Calculated properties

HSE06 run on CuZnS2 (P-6m2) (remark: doubtful: a missing or small moment may come from starting with too little spin, or none) finished: net moment = 0.00 μB per atom
rev-vdW-DF2 run on Fe2SeTe (P4mm), -2.4% biaxial strain in the (001) plane finished: lattice constant a = 3.479 Å, lattice constant c = 6.247 Å, density = 6.991 g/cm³, mean distance to the nearest neighbour = 2.428 Å, shortest distance from Fe to its first shell of neighbours = 2.383 Å, longest distance from Fe to its first shell of neighbours = 2.564 Å
GW (G0W0@PBE) run on BAlN2 (P-4m2) finished: calculated smallest direct gap = 4.507 eV
PBEsol run on TiHfPbSrO6 (Pmmm) finished: calculated band gap = 2.22 eV
PET-OMat-S (machine-learned potential) run on Sr2GaTaO6 (I4/m), -2% uniaxial strain along [001] finished: volume = 12.6 Å³ per atom [observed: unstrained Sr2GaTaO6 (I4/m): volume = 12.27 Å³/atom (298 K, diffraction)]
PBEsol run on PtCu2O4 (platinum copper oxide) (I41/a) finished: volume = 10.6 Å³ per atom
rev-vdW-DF2 run on Cr2Se2Te (R3m) finished: calculated band gap = 0.00 eV
PBEsol run on Ge2SiN4 (Cc) (remark: doubtful) finished: hole mass (harmonic mean over directions) = 1.292 m_e
vdW-DF2 run on Si5C3 (Pm), external pressure of 6 GPa finished: density of states within about 0.2 eV of the Fermi level = 0.234 states/eV per atom
SCAN run on ordered Sn0.125Si0.375Ge0.5 (Pmm2), (001) biaxial strain, ε = -1.5% finished: calculated band gap = 0.38 eV
r2SCAN run on BaSrHf2O6 (barium strontium hafnium oxide) (P4/mmm), (001) biaxial strain, ε = -3% finished: lattice constant a = 4.010 Å, lattice constant c = 8.397 Å, density = 8.336 g/cm³, mean distance to the nearest neighbour = 2.190 Å, shortest distance from O to its first shell of neighbours = 2.005 Å, longest distance from O to its first shell of neighbours = 2.130 Å
RPBE run on Re2CoSi (F-43m) finished: energy of formation = 0.07 eV per atom
PBE run on Sn3PbSi (tin lead silicide) (R3m) finished: density of states within about 0.2 eV of the Fermi level = 0.166 states/eV per atom
PBEsol run on HfZr2TiO8 (hafnium zirconium titanium oxide) (I-4), (001) biaxial strain, ε = +3% finished: energy relative to the unstrained cell = 29.29 meV/atom, mean in-plane stress, positive in tension = 13.98 GPa
PET-MAD-S 1.6 (machine-learned potential) run on Pb2GeSTe2 (P3m1) finished: elastic constant C44 = 18.00 GPa, Poisson's ratio (Hill average) = 0.271, longitudinal speed of sound in a polycrystal = 2.703 km/s, transverse speed of sound in a polycrystal = 1.514 km/s, elastic Debye temperature = 161.0 K
PET-OMAD-S (machine-learned potential) run on Sc2YN3 (I4/mmm) finished: volume = 12.3 Å³ per atom